Task: estimate the PET-OMat-S (machine-learned potential) result for Sc₃Ru₄Zn (space group R3̄m, #166).
Answer: isotropic shear modulus μ (Hill approximation) 53.19 GPa, Young's modulus E in the Hill approximation 142.2 GPa, elastic constant C11 220.0 GPa, elastic constant C12 110.6 GPa, elastic constant C13 105.2 GPa and elastic constant C33 225.7 GPa

Q: What does GGA-PBEsol give for L21 TaCo₂Al (under biaxial strain of +2% in the (110) plane, other dimensions fixed)?
A: The orbital moment m_orb of the most strongly magnetic element is 0.056 μB and the mean biaxial stress (tension positive) is 9.322 GPa.

Task: estimate the r²SCAN result for Ta₂W₃Co₄ (space group P3̄m1, #164) (at the lattice parameters of Ta₂W₃Mo₄).
Answer: DOS near EF (about ±0.2 eV) 0.546 states/eV per atom, spin polarization ratio near the Fermi energy 20.02 % and largest single-site spin moment (m_max) 1.949 μB

Measurements on unstrained HfS2 (P-3m1) find a highest zone-centre phonon of 336 cm⁻¹ (single crystal, Raman scattering).
Task: estimate the optB88-vdW result for hafnium disulfide (space group P3̄m1, #164) (at the lattice parameters of HfSe₂) (remark: without LO-TO splitting).
Answer: ω_max(Γ) 299 1/cm

Task: estimate the GGA-PBEsol result for Mg2Y3 (space group P4/mmm) (at 1.5 GPa).
Answer: reflectance R at λ = 589 nm 56.79 %, RI at 589 nm 2.841, optical extinction coefficient at a wavelength of 589 nm 3.398 and optical extinction coefficient at a wavelength of 193 nm 2.029

Q: What does EAM (force field) give for Pt₂NiAgTi₈ (space group P2/m, #10)?
A: The bulk modulus K is 121 GPa.

Task: estimate the GFN1-xTB (tight binding) result for In₅Ga₂BN₈ (space group P3m1, #156).
Answer: volume 14.7 A^3/atom

Task: estimate the BLYP result for Mg₂Sc₂Ti (space group I4/mmm, #139) (shear strain of +1.5% between the [001] and [110] directions).
Answer: DOS near EF (about ±0.2 eV) 0.886 states/eV per atom

In the lab, TiCoSi (Pnma) shows a = 6.1 Å (powder, Guinier X-ray diffraction, on the paper's own axes).
Q: What does r²SCAN give for TiCoSi (space group Pnma, #62)?
A: The length of lattice vector a is 6.099 Å, the cell parameter along the b axis is 3.693 Å, the cell parameter along the c axis is 6.821 Å, the crystallographic density Dx is 5.832 g/cc, the mean nearest-neighbour (NN) spacing is 2.380 Å and the minimum first-shell distance around Co is 2.268 Å.

Task: estimate the GGA-PBEsol result for ordered MgGe₀.₅Si₀.₅N₂ (space group I4̄, #82).
Answer: volume 11.2 A^3/atom

Task: estimate the r²SCAN result for Ca₂LaPt₂PdSn₃ (space group Amm2, #38).
Answer: bulk modulus K 87 GPa

Task: estimate the rev-vdW-DF2 result for TiPt₂SSe₅ (space group Cm, #8).
Answer: formation energy -0.64 eV/atom